| Crystal | Space group | Theory | Volume [Å³ per atom] | measured |
|---|---|---|---|---|
| NbN2 (niobium dinitride) | P-6m2, no. 187 | r2SCAN | 10.6 | - |
| Nb2CS2 | R-3m | r2SCAN | 16.5 | volume = 15.76 Å³/atom (diffraction) |
| NaSnSb | P63mc, no. 186 | r2SCAN+rVV10 | 31.2 | - |
| La2Ir2Br | P-6m2 | r2SCAN+rVV10 | 27.0 | - |
| LiMgTi2N | P3m1, no. 156 | PBEsol | 15.5 | - |
| SrPtS2 | C2/m, no. 12 | PBE | 24.5 | - |
| NaNbSe2 | P63/mmc | HSE06 | 20.2 | volume = 20.10 Å³/atom (diffraction) |
| GaAl2 | I4/mmm, no. 139 | r2SCAN | 16.2 | - |
| PbHfS3 | Pnma, no. 62 | r2SCAN+rVV10 | 23.5 | volume = 23.40 Å³/atom (diffraction) |
| NiP2 | Pnnm | r2SCAN | 13.7 | NiP2 (C2/c): volume = 14.50 Å³/atom (diffraction) |
| K5Li5Sb2 | P-3m1, no. 164 | r2SCAN | 40.1 | - |
| MnGeP2 (manganese germanium diphosphide) | I-42d, no. 122 | r2SCAN | 20.6 | - |
| Hf2NH | P3m1, no. 156 | r2SCAN | 11.9 | - |
| MgNiGe | P4/nmm, no. 129 | r2SCAN | 15.6 | MgNiGe (Pnma): volume = 15.25 Å³/atom (293 K, diffraction) |
| LuCoNi3P2 | Pmn21, no. 31 | r2SCAN | 12.4 | - |
| Ga2Te3 (gallium(III) telluride) | Cc, no. 9 | r2SCAN | 32.3 | - |
| Zn(NO3)2 (zinc nitrate) | R-3, no. 148 | r2SCAN+rVV10 | 10.7 | - |
| LiZn3 | Cmcm | r2SCAN | 13.9 | - |
| ScSiB3O8 | P21/c, no. 14 | r2SCAN | 8.9 | - |
| LiLa3Bi5 | P63/mcm, no. 193 | LDA | 28.2 | - |
| NaCuF4 | I4/mcm, no. 140 | r2SCAN | 12.0 | - |
| BiTh3O2N2 | P-4m2 | r2SCAN | 20.1 | - |
| La3AcO4F4 | R3m, no. 160 | r2SCAN | 16.4 | - |
| Pa2Re3Al9 | Cmcm, no. 63 | r2SCAN | 16.9 | - |
| RbHf2Se6 | Immm, no. 71 | r2SCAN+rVV10 | 25.2 | - |
| TaHS | P-3m1, no. 164 | PBEsol | 13.5 | - |
| Mg3In2N | R-3m, no. 166 | r2SCAN | 18.8 | - |
| NaMo6S8 | R-3 | r2SCAN | 18.6 | - |
| La2PI | R-3m, no. 166 | r2SCAN | 31.6 | - |
| Ac3Po4 | I-43d, no. 220 | r2SCAN | 38.5 | - |
| NbB12 | Fm-3m, no. 225 | r2SCAN | 7.6 | - |
| Mg3AuAl2 | Pmma, no. 51 | PBEsol | 18.3 | - |